Relaxed structures from a DFT study of Pb on Mo's site in MoS2 (R3m)

They can include metastable forms and reference structures, such as a clean host or a free molecule. Learned potentials proposed many of the starting structures, and made any amorphous part.

A periodic cell (Mo15PbS32), relaxed in r2SCAN+rVV10:
48
Lattice="6.3508 -3.6667 -6.1949 0 7.3333 -6.1949 6.3508 3.6667 6.1949" pbc="T T T"
S 6.354 -1.566 -7.782
S 4.762 0.991 -7.775
S 7.946 0.991 -7.775
S 3.242 3.623 -7.784
S 9.465 3.624 -7.784
S 6.354 3.687 -7.764
S 1.753 6.261 -7.787
S 10.956 6.262 -7.786
Pb 6.355 -3.641 -6.172
Mo 4.743 -0.782 -6.2
Mo 7.966 -0.782 -6.201
Mo 3.208 1.849 -6.198
Mo 9.501 1.85 -6.198
Mo 6.355 1.87 -6.201
Mo 1.712 4.477 -6.198
Mo 10.997 4.478 -6.198
Mo 4.778 4.583 -6.201
Mo 7.931 4.583 -6.201
Mo 3.292 7.314 -6.202
Mo 6.355 7.317 -6.201
Mo 9.417 7.314 -6.201
S 6.355 -1.548 -4.607
S 4.762 0.993 -4.62
S 7.947 0.993 -4.621
S 3.248 3.619 -4.611
S 9.461 3.619 -4.61
S 6.354 3.689 -4.64
S 1.776 6.254 -4.596
S 10.933 6.254 -4.597
S 4.807 6.406 -4.622
S 7.901 6.406 -4.621
S 4.803 -0.926 -1.581
S 7.905 -0.926 -1.581
S 3.164 1.823 -1.548
S 6.354 1.841 -1.548
S 9.544 1.823 -1.547
S 4.764 4.586 -1.548
S 7.943 4.586 -1.548
S 6.354 7.343 -1.527
Mo 4.755 2.75 -0.004
Mo 7.955 2.749 -0.003
Mo 6.354 5.499 0.002
S 3.164 1.822 1.534
S 6.354 1.837 1.54
S 9.545 1.822 1.535
S 4.761 4.582 1.55
S 7.947 4.581 1.55
S 6.354 7.349 1.521

A periodic cell (Mo15PbS32, atomic moments summing to 1.7 μB), relaxed in r2SCAN+rVV10 with forces of up to 0.14 eV/Å left:
48
Lattice="6.3508 -3.6667 -6.1949 0 7.3333 -6.1949 6.3508 3.6667 6.1949" pbc="T T T"
S 6.353 -1.555 -7.809
S 4.76 0.994 -7.776
S 7.949 0.994 -7.776
S 3.221 3.633 -7.777
S 6.354 3.685 -7.766
S 1.742 6.286 -7.785
S 10.966 6.287 -7.785
Pb 6.354 -3.621 -6.173
Mo 4.75 -0.772 -6.199
Mo 7.959 -0.772 -6.2
Mo 3.197 1.848 -6.2
Mo 9.513 1.848 -6.2
Mo 6.355 1.871 -6.203
Mo 1.664 4.479 -6.199
Mo 11.045 4.48 -6.199
Mo 4.782 4.582 -6.202
Mo 7.929 4.582 -6.202
Mo 3.282 7.279 -6.198
Mo 6.355 7.329 -6.199
Mo 9.427 7.279 -6.198
S 6.354 -1.534 -4.578
S 4.76 0.998 -4.622
S 7.95 0.998 -4.622
S 3.227 3.629 -4.621
S 9.483 3.629 -4.621
S 6.355 3.685 -4.64
S 1.758 6.276 -4.599
S 10.95 6.276 -4.598
S 4.814 6.403 -4.621
S 7.895 6.402 -4.62
S 4.809 -0.926 -1.58
S 7.899 -0.927 -1.58
S 6.353 1.838 -1.559
S 4.765 4.571 -1.554
S 7.943 4.571 -1.554
S 3.136 7.3 -1.582
S 3.153 1.826 -1.535
S 9.554 1.826 -1.535
S 6.354 7.31 -1.541
Mo 4.768 2.742 -0.001
Mo 7.941 2.742 -0.001
Mo 6.355 5.483 0
S 3.152 1.826 1.528
S 9.557 1.826 1.529
S 6.354 7.315 1.529
S 6.354 1.835 1.557
S 4.762 4.57 1.554
S 7.946 4.57 1.554

A periodic cell (Mo15PbS32, charge +2), relaxed in r2SCAN+rVV10 with forces of up to 0.11 eV/Å left:
48
Lattice="6.3508 -3.6667 -6.1949 0 7.3333 -6.1949 6.3508 3.6667 6.1949" pbc="T T T"
S 6.296 -1.546 -7.802
S 4.76 1.015 -7.777
S 6.368 3.687 -7.77
S 1.742 6.245 -7.786
S 10.977 6.337 -7.783
Mo 7.95 -0.804 -6.2
Mo 4.737 -0.749 -6.201
Mo 3.191 1.844 -6.204
Mo 6.363 1.875 -6.203
Mo 1.685 4.485 -6.203
Mo 4.78 4.574 -6.208
Mo 7.942 4.587 -6.204
Mo 3.257 7.281 -6.204
Mo 9.402 7.286 -6.204
Pb 6.382 -3.601 -6.125
S 6.294 -1.504 -4.564
S 4.755 1.023 -4.625
S 7.962 0.979 -4.628
S 3.235 3.615 -4.623
S 9.505 3.634 -4.626
S 6.366 3.691 -4.644
S 1.778 6.224 -4.579
S 10.935 6.31 -4.582
S 4.8 6.401 -4.63
S 7.882 6.403 -4.621
S 4.793 -0.928 -1.582
S 7.888 -0.928 -1.587
S 3.131 1.823 -1.553
S 6.349 1.839 -1.576
S 1.609 4.639 -1.574
S 4.777 4.556 -1.564
S 7.943 4.57 -1.563
S 3.161 7.306 -1.579
S 9.578 7.285 -1.588
S 9.545 1.817 -1.542
S 6.339 7.313 -1.549
Mo 6.338 0.007 -0.01
Mo 4.767 2.723 -0.011
Mo 7.938 2.743 -0.008
Mo 3.184 5.501 -0.007
Mo 6.366 5.48 -0.007
Mo 4.712 8.153 -0.003
S 3.138 1.824 1.537
S 9.541 1.817 1.527
S 4.778 4.551 1.549
S 6.341 7.313 1.532
S 6.349 1.836 1.557
S 7.944 4.569 1.551

A periodic cell (Mo15PbS32, charge +2, atomic moments summing to 1.7 μB), relaxed in r2SCAN+rVV10:
48
Lattice="6.3508 -3.6667 -6.1949 0 7.3333 -6.1949 6.3508 3.6667 6.1949" pbc="T T T"
S 6.352 -1.579 -7.795
S 4.753 0.986 -7.774
S 7.954 0.988 -7.776
S 6.354 3.68 -7.763
S 1.763 6.296 -7.799
S 10.948 6.3 -7.797
Pb 6.355 -3.641 -6.155
Mo 4.74 -0.783 -6.199
Mo 7.968 -0.782 -6.202
Mo 3.183 1.836 -6.198
Mo 6.355 1.865 -6.199
Mo 1.684 4.492 -6.198
Mo 11.026 4.494 -6.197
Mo 4.775 4.578 -6.202
Mo 7.935 4.578 -6.202
Mo 3.298 7.298 -6.205
Mo 9.414 7.301 -6.201
S 6.355 -1.554 -4.586
S 4.752 0.989 -4.619
S 7.957 0.989 -4.62
S 3.221 3.624 -4.616
S 9.489 3.624 -4.616
S 6.354 3.683 -4.642
S 1.789 6.283 -4.579
S 10.922 6.284 -4.578
S 4.816 6.402 -4.622
S 7.894 6.403 -4.622
S 4.813 -0.93 -1.584
S 7.898 -0.929 -1.582
S 3.157 1.825 -1.55
S 6.354 1.843 -1.57
S 4.775 4.574 -1.56
S 7.932 4.574 -1.559
S 3.143 7.296 -1.584
S 9.565 7.294 -1.584
S 9.548 1.827 -1.548
S 6.354 7.337 -1.541
Mo 6.354 0.005 -0.007
Mo 4.77 2.741 -0.007
Mo 7.938 2.742 -0.005
Mo 3.175 5.503 -0.005
Mo 6.354 5.491 -0.001
S 3.158 1.824 1.532
S 9.548 1.826 1.536
S 6.355 7.339 1.534
S 6.353 1.84 1.559
S 4.774 4.569 1.555
S 7.933 4.571 1.556

A periodic cell (Mo15PbS32, charge +4), relaxed in r2SCAN+rVV10:
48
Lattice="6.3508 -3.6667 -6.1949 0 7.3333 -6.1949 6.3508 3.6667 6.1949" pbc="T T T"
S 6.354 -1.58 -7.808
S 4.75 0.984 -7.772
S 6.353 3.67 -7.761
S 1.782 6.312 -7.799
S 10.927 6.312 -7.803
Pb 6.354 -3.632 -6.152
Mo 4.741 -0.784 -6.2
Mo 7.969 -0.785 -6.197
Mo 6.355 1.857 -6.195
Mo 1.676 4.51 -6.197
Mo 11.033 4.509 -6.202
Mo 4.778 4.574 -6.198
Mo 7.932 4.573 -6.2
Mo 3.307 7.291 -6.201
Mo 9.401 7.291 -6.21
S 6.353 -1.557 -4.573
S 4.744 0.984 -4.618
S 7.965 0.985 -4.617
S 3.209 3.621 -4.628
S 9.501 3.622 -4.63
S 6.356 3.676 -4.638
S 1.814 6.296 -4.574
S 10.892 6.295 -4.58
S 4.829 6.405 -4.617
S 7.884 6.404 -4.62
S 4.822 -0.931 -1.583
S 7.882 -0.932 -1.586
S 6.353 1.846 -1.589
S 9.552 1.833 -1.553
S 1.607 4.648 -1.577
S 4.785 4.565 -1.57
S 7.923 4.566 -1.57
S 3.153 7.29 -1.57
S 6.355 7.343 -1.553
S 9.554 7.293 -1.567
S 3.156 1.831 -1.548
Mo 6.355 0.023 -0.005
Mo 4.785 2.736 -0.008
Mo 7.925 2.735 -0.01
Mo 3.19 5.486 -0.004
Mo 6.355 5.503 -0.007
Mo 9.519 5.486 -0.003
S 3.161 1.832 1.537
S 9.549 1.829 1.532
S 6.353 7.342 1.541
S 6.356 1.845 1.574
S 4.789 4.564 1.558
S 7.92 4.563 1.558

A periodic cell (Mo15PbS32, charge -2), relaxed in r2SCAN+rVV10 with forces of up to 0.14 eV/Å left:
48
Lattice="6.3508 -3.6667 -6.1949 0 7.3333 -6.1949 6.3508 3.6667 6.1949" pbc="T T T"
S 6.367 -1.592 -7.79
S 4.776 0.983 -7.777
S 3.241 3.641 -7.774
S 9.488 3.641 -7.774
S 6.364 3.68 -7.769
S 1.784 6.303 -7.781
S 10.945 6.299 -7.785
Pb 6.36 -3.642 -6.188
Mo 4.746 -0.784 -6.197
Mo 7.986 -0.782 -6.197
Mo 3.224 1.856 -6.197
Mo 6.366 1.866 -6.202
Mo 9.508 1.857 -6.198
Mo 1.696 4.5 -6.197
Mo 11.036 4.499 -6.197
Mo 4.802 4.583 -6.201
Mo 7.93 4.583 -6.201
Mo 3.308 7.306 -6.193
Mo 6.367 7.319 -6.196
Mo 9.425 7.308 -6.194
S 6.368 -1.581 -4.601
S 4.779 0.988 -4.617
S 7.953 0.99 -4.618
S 3.247 3.639 -4.62
S 9.484 3.639 -4.62
S 6.366 3.68 -4.638
S 1.788 6.3 -4.605
S 10.941 6.296 -4.601
S 4.833 6.406 -4.621
S 7.901 6.407 -4.62
S 4.829 -0.922 -1.576
S 7.904 -0.921 -1.576
S 1.604 4.652 -1.583
S 3.184 1.835 -1.529
S 6.364 1.845 -1.545
S 9.545 1.835 -1.53
S 4.774 4.591 -1.547
S 7.956 4.591 -1.547
S 6.365 7.343 -1.53
Mo 4.772 2.756 0.004
Mo 7.959 2.756 0.004
Mo 6.366 5.503 0.004
S 3.179 1.832 1.53
S 9.551 1.833 1.53
S 6.365 7.349 1.524
S 6.366 1.842 1.553
S 4.77 4.592 1.555
S 7.961 4.591 1.555

A periodic cell (Mo15PbS32, charge -4), relaxed in r2SCAN+rVV10:
48
Lattice="6.3508 -3.6667 -6.1949 0 7.3333 -6.1949 6.3508 3.6667 6.1949" pbc="T T T"
Pb 6.354 3.644 -12.338
S 1.817 6.291 -7.854
S 10.89 6.289 -7.853
S 6.354 -1.586 -7.843
S 4.777 0.966 -7.774
S 7.931 0.967 -7.774
S 3.221 3.655 -7.765
S 6.354 3.675 -7.791
S 9.485 3.656 -7.764
S 4.809 6.402 -7.766
S 7.899 6.4 -7.765
Mo 4.75 -0.807 -6.198
Mo 7.96 -0.807 -6.198
Mo 3.215 1.853 -6.208
Mo 6.355 1.872 -6.206
Mo 9.494 1.853 -6.208
Mo 1.67 4.518 -6.197
Mo 11.04 4.516 -6.195
Mo 4.802 4.569 -6.202
Mo 7.907 4.569 -6.202
Mo 3.282 7.295 -6.194
Mo 6.355 7.316 -6.203
Mo 9.426 7.294 -6.193
S 4.773 0.978 -4.632
S 7.935 0.978 -4.632
S 3.229 3.641 -4.635
S 9.479 3.641 -4.634
S 6.354 3.672 -4.623
S 4.823 6.398 -4.63
S 7.886 6.398 -4.628
S 6.355 -1.533 -4.526
S 1.858 6.264 -4.501
S 10.852 6.263 -4.501
S 6.354 1.835 -1.555
S 4.76 4.588 -1.558
S 7.947 4.588 -1.559
S 3.158 1.821 -1.532
S 9.55 1.82 -1.532
S 6.353 7.358 -1.534
Mo 7.95 2.75 -0.007
Mo 4.759 2.75 -0.007
Mo 6.355 5.503 -0.007
S 3.158 1.823 1.516
S 6.354 1.838 1.543
S 9.552 1.822 1.516
S 4.759 4.589 1.543
S 7.95 4.589 1.543
S 6.355 7.355 1.519

A periodic cell (Mo15PbS32, charge -3, atomic moments summing to 0.7 μB), relaxed in r2SCAN+rVV10 with forces of up to 0.11 eV/Å left:
48
Lattice="6.3508 -3.6667 -6.1949 0 7.3333 -6.1949 6.3508 3.6667 6.1949" pbc="T T T"
Pb 6.363 3.674 -12.363
S 6.366 -1.581 -7.818
S 4.781 0.979 -7.773
S 7.949 0.98 -7.774
S 3.237 3.649 -7.769
S 6.364 3.681 -7.778
S 9.493 3.65 -7.769
S 1.805 6.298 -7.818
S 10.924 6.296 -7.82
Mo 4.753 -0.792 -6.197
Mo 7.979 -0.791 -6.197
Mo 3.224 1.858 -6.201
Mo 6.366 1.873 -6.203
Mo 9.508 1.858 -6.201
Mo 1.689 4.511 -6.196
Mo 11.042 4.51 -6.196
Mo 4.807 4.579 -6.201
Mo 7.925 4.579 -6.2
Mo 3.301 7.303 -6.193
Mo 6.367 7.32 -6.198
Mo 9.432 7.303 -6.193
S 6.367 -1.552 -4.561
S 4.781 0.987 -4.623
S 7.95 0.987 -4.624
S 3.244 3.642 -4.626
S 9.487 3.642 -4.625
S 6.365 3.68 -4.63
S 1.828 6.284 -4.553
S 10.903 6.283 -4.551
S 4.833 6.406 -4.624
S 7.899 6.405 -4.623
S 4.825 -0.923 -1.573
S 7.907 -0.924 -1.572
S 4.773 4.592 -1.551
S 7.956 4.592 -1.551
S 3.176 1.831 -1.53
S 6.365 1.843 -1.548
S 9.553 1.83 -1.53
S 6.364 7.353 -1.531
Mo 4.771 2.756 0
Mo 7.961 2.756 0
Mo 6.366 5.506 0
S 3.173 1.83 1.524
S 6.366 1.843 1.55
S 9.558 1.83 1.524
S 6.365 7.356 1.522
S 4.771 4.592 1.551
S 7.96 4.593 1.551

A periodic cell (Mo15PbS32, charge -1, atomic moments summing to 0.9 μB), relaxed in r2SCAN+rVV10 with forces of up to 0.14 eV/Å left:
48
Lattice="6.3508 -3.6667 -6.1949 0 7.3333 -6.1949 6.3508 3.6667 6.1949" pbc="T T T"
S 6.355 -1.569 -7.796
S 4.764 0.985 -7.777
S 7.944 0.985 -7.777
S 3.235 3.629 -7.78
S 9.471 3.628 -7.78
S 6.353 3.684 -7.767
S 1.744 6.275 -7.783
S 10.962 6.274 -7.784
Pb 6.353 -3.622 -6.175
Mo 4.744 -0.786 -6.198
Mo 7.968 -0.786 -6.199
Mo 3.21 1.849 -6.2
Mo 9.499 1.849 -6.2
Mo 6.355 1.867 -6.203
Mo 1.694 4.484 -6.199
Mo 11.015 4.483 -6.199
Mo 4.783 4.581 -6.202
Mo 7.927 4.58 -6.202
Mo 3.283 7.306 -6.198
Mo 6.356 7.315 -6.2
Mo 9.426 7.304 -6.198
S 6.355 -1.551 -4.59
S 4.765 0.99 -4.621
S 7.944 0.99 -4.621
S 3.241 3.625 -4.618
S 9.467 3.624 -4.618
S 6.354 3.684 -4.641
S 1.762 6.267 -4.6
S 10.944 6.265 -4.599
S 4.809 6.406 -4.624
S 7.9 6.405 -4.623
S 4.804 -0.924 -1.578
S 7.904 -0.924 -1.578
S 3.164 1.828 -1.54
S 6.354 1.837 -1.549
S 9.545 1.827 -1.539
S 4.762 4.582 -1.55
S 7.945 4.582 -1.55
S 6.354 7.332 -1.53
Mo 4.761 2.747 -0.002
Mo 7.949 2.746 -0.002
Mo 6.355 5.494 0.001
S 3.164 1.827 1.532
S 6.355 1.834 1.545
S 9.546 1.826 1.532
S 6.354 7.338 1.519
S 4.76 4.58 1.55
S 7.949 4.58 1.55

A periodic cell (Mo15PbS32, charge +1, atomic moments summing to 0.9 μB), relaxed in r2SCAN+rVV10 with forces of up to 0.12 eV/Å left:
48
Lattice="6.3508 -3.6667 -6.1949 0 7.3333 -6.1949 6.3508 3.6667 6.1949" pbc="T T T"
S 6.324 -1.557 -7.802
S 4.761 1.009 -7.78
S 3.239 3.622 -7.79
S 6.359 3.684 -7.766
S 1.765 6.253 -7.802
S 10.937 6.293 -7.799
Mo 4.744 -0.756 -6.207
Mo 7.967 -0.789 -6.205
Mo 9.524 1.847 -6.201
Mo 3.2 1.852 -6.203
Mo 6.36 1.87 -6.203
Mo 1.704 4.477 -6.206
Mo 11.018 4.472 -6.205
Mo 4.779 4.58 -6.206
Mo 7.935 4.586 -6.204
Mo 3.281 7.301 -6.208
Mo 6.349 7.323 -6.205
Mo 9.389 7.289 -6.211
S 6.323 -1.557 -4.614
S 4.759 1.006 -4.625
S 7.957 0.983 -4.625
S 3.241 3.621 -4.616
S 9.48 3.628 -4.614
S 6.359 3.687 -4.643
S 1.769 6.254 -4.61
S 10.93 6.292 -4.616
S 4.804 6.405 -4.626
S 7.886 6.402 -4.618
S 4.803 -0.927 -1.587
S 7.883 -0.933 -1.595
S 3.159 1.828 -1.552
S 6.354 1.841 -1.558
S 4.774 4.577 -1.558
S 7.944 4.583 -1.556
S 1.605 4.651 -1.582
S 3.129 7.295 -1.594
S 9.545 1.819 -1.546
S 6.345 7.335 -1.541
Pb 0.017 0.027 -0.012
Mo 4.762 2.745 -0.008
Mo 7.953 2.751 -0.009
Mo 6.362 5.495 -0.004
S 3.157 1.826 1.529
S 6.355 1.838 1.541
S 9.548 1.815 1.519
S 4.773 4.573 1.55
S 7.947 4.58 1.546
S 6.346 7.343 1.521

A periodic cell (Mo15PbS32, charge +1, atomic moments summing to 2.6 μB), relaxed in r2SCAN+rVV10:
48
Lattice="6.3508 -3.6667 -6.1949 0 7.3333 -6.1949 6.3508 3.6667 6.1949" pbc="T T T"
S 6.354 -1.605 -7.801
S 4.756 0.977 -7.775
S 3.217 3.633 -7.776
S 6.353 3.671 -7.765
S 1.77 6.308 -7.797
S 10.938 6.307 -7.797
Pb 6.353 -3.649 -6.169
Mo 4.74 -0.791 -6.199
Mo 7.97 -0.791 -6.199
Mo 3.187 1.838 -6.199
Mo 9.523 1.838 -6.2
Mo 6.355 1.856 -6.201
Mo 1.684 4.502 -6.198
Mo 11.025 4.501 -6.199
Mo 4.785 4.577 -6.202
Mo 7.925 4.577 -6.202
Mo 3.295 7.295 -6.199
Mo 9.414 7.295 -6.199
S 6.355 -1.585 -4.584
S 4.756 0.981 -4.62
S 7.954 0.981 -4.621
S 3.223 3.629 -4.621
S 9.486 3.629 -4.621
S 6.354 3.673 -4.641
S 1.787 6.297 -4.583
S 10.92 6.295 -4.583
S 4.82 6.402 -4.622
S 7.889 6.402 -4.621
S 4.815 -0.928 -1.582
S 7.893 -0.929 -1.582
S 6.354 1.841 -1.566
S 1.601 4.644 -1.581
S 4.775 4.578 -1.56
S 7.933 4.578 -1.56
S 3.139 7.299 -1.582
S 3.168 1.834 -1.54
S 9.54 1.834 -1.54
S 6.354 7.342 -1.539
Mo 6.355 -0.002 -0.006
Mo 4.777 2.749 -0.003
Mo 7.933 2.748 -0.003
Mo 6.355 5.494 -0.002
S 3.167 1.833 1.531
S 9.542 1.833 1.531
S 6.354 7.344 1.53
S 6.354 1.838 1.56
S 4.774 4.577 1.557
S 7.935 4.577 1.557

A periodic cell (Mo15PbS32, charge +3, atomic moments summing to 0.9 μB), relaxed in r2SCAN+rVV10 with forces of up to 0.10 eV/Å left:
48
Lattice="6.3508 -3.6667 -6.1949 0 7.3333 -6.1949 6.3508 3.6667 6.1949" pbc="T T T"
Pb 6.352 3.718 -12.3
S 6.349 -1.568 -7.798
S 4.749 0.992 -7.778
S 7.955 0.991 -7.779
S 6.352 3.678 -7.769
S 1.745 6.316 -7.787
S 10.959 6.319 -7.785
Mo 4.741 -0.768 -6.201
Mo 7.964 -0.77 -6.204
Mo 6.353 1.865 -6.203
Mo 1.654 4.492 -6.2
Mo 11.052 4.491 -6.199
Mo 4.772 4.576 -6.207
Mo 7.934 4.576 -6.207
Mo 3.292 7.275 -6.209
Mo 9.41 7.275 -6.206
S 6.351 -1.512 -4.563
S 4.745 1 -4.622
S 7.962 0.997 -4.623
S 3.206 3.626 -4.625
S 9.499 3.625 -4.625
S 6.353 3.683 -4.646
S 1.793 6.285 -4.574
S 10.91 6.285 -4.572
S 4.819 6.398 -4.627
S 7.885 6.398 -4.624
S 4.813 -0.933 -1.588
S 7.891 -0.933 -1.588
S 6.352 1.841 -1.588
S 4.775 4.559 -1.569
S 7.929 4.559 -1.568
S 3.157 7.298 -1.583
S 6.351 7.317 -1.556
S 9.548 7.297 -1.583
S 3.142 1.825 -1.55
S 9.561 1.824 -1.547
Mo 6.353 0.017 -0.011
Mo 4.778 2.731 -0.011
Mo 7.927 2.731 -0.009
Mo 3.182 5.498 -0.01
Mo 6.353 5.482 -0.008
Mo 9.524 5.498 -0.009
S 3.147 1.825 1.528
S 9.558 1.824 1.531
S 6.351 7.313 1.54
S 6.352 1.839 1.569
S 4.776 4.556 1.552
S 7.929 4.557 1.553

A periodic cell (Mo31PbS64, charge -3, atomic moments summing to 0.7 μB), relaxed in r2SCAN+rVV10:
96
Lattice="-12.7017 0 0 -6.3508 -11 0 -6.3508 -3.6667 12.3898" pbc="T T T"
Pb -19.054 -10.996 0.033
Mo -14.293 -8.251 0.006
Mo -11.115 -8.249 0.006
Mo -7.97 -8.13 0.007
Mo -4.737 -8.129 0.009
Mo -12.702 -5.501 0.006
Mo -9.5 -5.483 0.002
Mo -6.349 -5.47 0.002
Mo -3.197 -5.487 0.002
Mo -11.027 -2.835 0.007
Mo -7.912 -2.763 0.002
Mo -4.79 -2.764 0.002
Mo -1.675 -2.833 0.008
Mo -9.41 -0.037 0.007
Mo -6.352 -0.023 0.002
Mo -3.292 -0.034 0.007
S -15.89 -9.175 1.535
S -9.519 -9.173 1.535
S -12.703 -3.657 1.536
S -12.703 -9.168 1.555
S -6.356 -8.906 1.646
S -14.292 -6.417 1.556
S -11.111 -6.415 1.556
S -7.943 -6.355 1.578
S -4.754 -6.356 1.579
S -9.475 -3.7 1.578
S -6.35 -3.666 1.573
S -3.223 -3.703 1.577
S -10.892 -1.05 1.642
S -1.81 -1.044 1.646
S -7.882 -0.939 1.579
S -4.82 -0.938 1.577
S -19.052 -10.999 4.628
S -15.876 -11.002 4.636
S -12.701 -10.999 4.634
S -9.526 -11.002 4.636
S -14.29 -8.251 4.63
S -11.112 -8.251 4.63
S -17.464 -8.246 4.637
S -7.938 -8.247 4.635
S -15.878 -5.499 4.633
S -12.701 -5.499 4.631
S -9.526 -5.5 4.636
S -6.351 -5.499 4.641
S -14.291 -2.752 4.636
S -11.112 -2.751 4.637
S -7.939 -2.75 4.64
S -4.764 -2.75 4.641
Mo -12.703 -12.831 6.195
Mo -17.465 -10.084 6.19
Mo -14.29 -10.083 6.189
Mo -11.114 -10.083 6.189
Mo -7.938 -10.082 6.19
Mo -15.874 -7.329 6.19
Mo -12.702 -7.333 6.185
Mo -9.528 -7.333 6.19
Mo -6.352 -7.334 6.193
Mo -17.463 -4.583 6.196
Mo -14.291 -4.585 6.189
Mo -11.115 -4.583 6.19
Mo -7.942 -4.583 6.196
Mo -12.702 -1.832 6.189
Mo -9.526 -1.833 6.193
Mo -3.177 -1.834 6.193
S -19.052 -11 7.746
S -15.877 -10.998 7.749
S -12.702 -10.995 7.745
S -9.526 -10.999 7.748
S -17.463 -8.249 7.748
S -14.286 -8.25 7.744
S -11.117 -8.249 7.744
S -7.94 -8.25 7.749
S -15.873 -5.501 7.748
S -12.702 -5.502 7.743
S -9.532 -5.502 7.747
S -14.289 -2.751 7.748
S -11.116 -2.751 7.749
S -6.352 -5.5 7.755
S -7.939 -2.75 7.755
S -4.765 -2.75 7.754
S -19.054 -12.832 10.844
S -12.706 -12.594 10.776
S -20.64 -10.085 10.844
S -17.463 -10.082 10.844
S -14.293 -10.027 10.82
S -11.106 -10.028 10.819
S -15.83 -7.363 10.819
S -9.569 -7.366 10.821
S -12.7 -7.332 10.821
S -17.264 -4.705 10.777
S -8.14 -4.7 10.775
S -14.238 -4.604 10.819
S -11.164 -4.603 10.821
S -22.24 -12.841 10.869
S -15.869 -12.839 10.868
S -19.054 -7.324 10.869

A periodic cell (Mo31PbS64, atomic moments summing to 1.7 μB), relaxed in r2SCAN+rVV10:
96
Lattice="-12.7017 0 0 -6.3508 -11 0 -6.3508 -3.6667 12.3898" pbc="T T T"
Pb -6.347 -10.954 0.026
Mo -12.702 -5.514 -0.001
Mo -11.055 -2.847 -0.001
Mo -1.645 -2.849 0
S -15.898 -9.169 1.531
S -9.504 -9.168 1.53
S -12.702 -3.687 1.541
S -12.701 -9.154 1.556
S -6.355 -8.869 1.623
S -14.293 -6.421 1.554
S -11.111 -6.42 1.554
S -7.948 -6.329 1.577
S -4.752 -6.333 1.576
S -9.486 -3.694 1.571
S -3.214 -3.694 1.572
S -6.35 -3.646 1.56
S -10.942 -1.04 1.603
S -1.759 -1.036 1.602
S -7.889 -0.925 1.573
S -4.814 -0.926 1.575
S -19.052 -10.991 4.632
S -15.877 -10.994 4.635
S -12.702 -10.993 4.635
S -9.527 -10.994 4.635
S -17.467 -8.242 4.636
S -14.293 -8.243 4.631
S -11.111 -8.243 4.632
S -7.937 -8.242 4.636
S -15.878 -5.493 4.637
S -12.702 -5.491 4.633
S -9.526 -5.493 4.637
S -6.351 -5.493 4.639
S -14.29 -2.743 4.637
S -11.113 -2.744 4.637
S -7.938 -2.743 4.64
S -4.764 -2.743 4.64
Mo -19.053 -12.823 6.189
Mo -15.877 -12.826 6.191
Mo -12.702 -12.825 6.193
Mo -9.527 -12.826 6.191
Mo -17.464 -10.076 6.189
Mo -14.29 -10.076 6.187
Mo -11.113 -10.076 6.187
Mo -7.94 -10.076 6.189
Mo -15.88 -7.328 6.189
Mo -12.702 -7.328 6.183
Mo -9.523 -7.328 6.189
Mo -6.351 -7.325 6.192
Mo -14.29 -4.576 6.188
Mo -11.114 -4.576 6.188
Mo -7.939 -4.576 6.193
Mo -4.763 -4.576 6.193
S -19.053 -10.992 7.743
S -15.877 -10.992 7.746
S -12.702 -10.987 7.74
S -9.527 -10.992 7.746
S -17.465 -8.244 7.747
S -14.289 -8.241 7.738
S -11.116 -8.241 7.738
S -7.939 -8.244 7.747
S -15.875 -5.495 7.742
S -12.702 -5.496 7.738
S -9.529 -5.495 7.742
S -6.351 -5.494 7.75
S -14.288 -2.743 7.745
S -11.116 -2.743 7.745
S -7.939 -2.742 7.749
S -4.763 -2.742 7.749
S -19.052 -12.819 10.83
S -12.706 -12.557 10.779
S -20.642 -10.088 10.833
S -17.463 -10.087 10.833
S -14.298 -9.998 10.807
S -11.103 -10.002 10.807
S -19.053 -7.354 10.848
S -15.841 -7.359 10.813
S -9.561 -7.357 10.812
S -12.7 -7.312 10.822
S -17.309 -4.697 10.8
S -8.092 -4.691 10.801
S -14.243 -4.591 10.81
S -11.161 -4.591 10.809
S -22.247 -12.834 10.854
S -15.857 -12.834 10.856
Mo -19.052 -14.664 12.386
Mo -20.639 -11.913 12.388
Mo -17.464 -11.913 12.388
Mo -14.312 -11.759 12.387
Mo -11.089 -11.764 12.387
Mo -15.862 -9.15 12.386
Mo -12.7 -9.123 12.385
Mo -9.538 -9.148 12.386
Mo -14.274 -6.413 12.385
Mo -11.128 -6.412 12.385
Mo -15.774 -3.707 12.387
Mo -9.632 -3.709 12.387
